First-principles data

La4 O24 Re1 W5 in #1 | hybrid DFT (HSE06) | computed band gap: 2.14 eV
ordered Ga0.5Al1.5O3 in #148, (11-20) facet | DFT (r2SCAN) | semilocal ionisation energy: 8.59 eV | semilocal electron affinity: 2.76 eV
Ga1 S1 in #166, (0001) facet | DFT (r2SCAN) | ionization energy: 6.18 eV; vs observed: Ga1 S1 (P63/mmc): ionisation energy = 6.5 eV (ultraviolet photoemission in ultrahigh vacuum)
Al1 C2 Cl1 Nb2 Sc2 in #194 | DFT (r2SCAN) | shear modulus: 90 GPa | Young's modulus: 222 GPa
Eu1 S1 Si62 in #160 | DFT (r2SCAN) (remark: the magnetic order is undecided) | largest atomic moment: 6.60 μB | magnetisation: 0.00 T | size of the spin polarisation at Fermi level: 0.00 % | lead of parallel spins over the best other order: -1 meV per magnetic atom
Cu2 Ni2 Sn1 Zn3 in #115, (100) facet | DFT (r2SCAN) (remark: on the NiCuZn2 side of (100), nearest to Ni) | barrier to splitting gaseous H2 in r2SCAN: 0.08 eV
B10 Hf4 Pb1 Ti2 Tl1 in #31 | DFT (r2SCAN) | bulk modulus: 171 GPa
Mg29Ga2Te32 in P-42m | r2SCAN+rVV10 | volume: 33.4 Å³/atom
K1 O6 Ru2 Ti1 in #63 | DFT (r2SCAN) | energy of formation: -1.86 eV/atom
ordered Sr2Ge0.5Si0.5 in #166 | LAK | net moment: 0.00 μB/atom
B2 Ba1 Ir1 Ru1 in #119 | DFT (r2SCAN) | net moment: 0.00 μB/atom
Ag16 Al7 B8 Se32 Tl1 in #81 | HSEsol | computed band gap with spin-orbit coupling: 1.93 eV | density: 5.73 g/cm³ | energy above competing phases: 21 meV/atom
As4 Cu1 Li3 Sr4 in #194, (11-20) facet | r2SCAN+rVV10 | surface energy: 0.92 J/m2
K3 O8 Ta1 in #121 | PBE0 | computed band gap: 6.19 eV
I1 O1 Sc1 in #14 | hybrid DFT (HSE06) | energy of formation: -2.73 eV/atom
Ba1 Be4 F16 Sr3 in #6 | DFT (r2SCAN) | volume: 12.5 Å³/atom
Cu1 In2 Na1 Te5 Zn1 in #19 | DFT (r2SCAN) | volume: 31.0 Å³/atom
Cs2SrCaI6 in P21/c, (010) surface | DFT (r2SCAN) | surface energy: 0.19 J/m2
Ca15 O48 Sn17 in #146 | B3LYP | net moment: 0.00 μB/atom
Ba6 Nb4 O19 Ti4 in #42 | DFT (r2SCAN) | net moment: 0.00 μB/atom
ordered In0.2Ga0.8Sb in #160, (11-20) facet | r2SCAN+rVV10 | ionization energy: 4.72 eV
Au1 Se4 Sn2 in #166, (0001) facet | RPBE | adsorption energy of O by RPBE: 2.30 eV
LiNbTeO6 in R3 | hybrid DFT (HSE06) | computed band gap: 3.83 eV
B3 Fe2 Mn1 in #51 | DFT (r2SCAN) | volume: 8.6 Å³/atom
PtSbAs in P213, (100) surface | r2SCAN+rVV10 | ionization energy: 5.02 eV
Cs2 O12 Te1 Ti1 W2 in #12, neutral vacancy on the O sublattice, O-rich conditions | hybrid DFT (HSE06) | defect formation energy: 1.57 eV
LaMoO4 in C2/c | r2SCAN+U | density: 6.01 g/cm³ | energy above competing phases: 10 meV/atom
Ni1 Pd2 Se3 Te3 in #157 | r2SCAN+rVV10 | density: 7.70 g/cm³ | energy above competing phases: 26 meV/atom | cohesive energy: 3.59 eV/atom | states at Fermi level: 0.38 per eV per atom
Cu2 Hf3 Ir3 Sb3 Sc2 Sn2 in #160 | hybrid DFT (HSE06) | computed least direct gap: 1.29 eV
Al2 Ca1 Li1 Mg1 Sb1 Te4 in #1 | hybrid DFT (HSE06) | computed band gap: 2.81 eV
H6 N4 O12 in #2 | r2SCAN+rVV10 | energy of formation: -0.59 eV/atom
Cs2AuH2 in P21/m, (010) surface | r2SCAN+rVV10 | ionization energy: 3.45 eV